| compound | symmetry | functional | result | experimental value |
|---|---|---|---|---|
| orthorhombic AgKSe3Zr | Cmcm, orthorhombic | r²SCAN+SOC | valence-band spin splitting 0.00 meV; α (VB spin splitting) 0.00 eV Å; SOC-induced conduction-band spin splitting 0.00 meV; coefficient α of the linear-in-k spin splitting in the conduction band 0.00 eV Å | - |
| SrAs2O6 | P-31m | DFT-r2SCAN | minimum As–O interatomic distance 1.84 Å; minimum Sr–O interatomic distance 2.52 Å | - |
| orthorhombic O4PdSb | Cmmm, orthorhombic | DFT-HSE06 | size of the largest magnetic moment inside any palladium atomic sphere 0.65 μ_B | - |
| rhombohedral BaGaIrNi | R3m, rhombohedral | DFT-r2SCAN | interband imaginary permittivity ε″ at 0.5 eV 54; interband imaginary permittivity ε″ at 0.75 eV 47; interband imaginary permittivity ε″ at 1 eV 44; interband imaginary permittivity ε″ at 1.25 eV 22; interband imaginary permittivity ε″ at 1.5 eV 18; interband imaginary permittivity ε″ at 2 eV 14 | - |
| triclinic As2C4F16N2S6 | P-1, triclinic | r²SCAN+rVV10 shifted to the HSE06 gap | n(589 nm) at 57° from the b axis 0.00; refractive index at 32° from [001] at a wavelength of 589 nm 1.84; n (λ = 589 nm, E at 33° to a) 2.11 | - |
| tetragonal AsBaGeIr2 | I4mm, tetragonal | DFT-r2SCAN | Ba 5p PDOS per atom integrated over occupied states 6.0; occupied Ba 5p band centre relative to E_F -14.36 eV; Ir 5d PDOS per atom integrated over occupied states 8.0; occupied Ir 5d band centre relative to E_F -3.40 eV; Ge 4s PDOS per atom integrated over occupied states 1.6; occupied Ge 4s band centre relative to E_F -9.17 eV | - |
| trigonal Ag2CaTe2 | P-3m1, trigonal | r²SCAN+rVV10 | CBM effective mass 0.17 m_0 | - |
| Na3Zn4F12 | Im-3 | DFT-r2SCAN | minimum Zn–F interatomic distance 1.99 Å; minimum Na–F interatomic distance 2.29 Å | - |
| KBaPS4 | Pnma | r²SCAN+rVV10 | volume per atom 27.4 Å3/atom | volume = 28.05 Å³/atom (diffraction) |
| tetragonal CuIr5La8 | I-4, tetragonal | DFT-r2SCAN | average Bader volume per La atom 22.9 Å^3; average Bader volume per Ir atom 31.7 Å^3; average Bader volume per Cu atom 26.7 Å^3 | - |
| NaMg2TcN4 | Pmn21 | DFT-r2SCAN | electron effective mass m_e* along the a direction 1.5 m_0; effective mass of electrons along the crystallographic c axis 1.6 m_0; m_e* along b 3.3 m_0 | - |
| orthorhombic MgNSr | Cmcm, orthorhombic | r²SCAN+rVV10 | interband imaginary permittivity ε″ at 3 eV 2.9; interband imaginary permittivity ε″ at 5 eV 3.7 | - |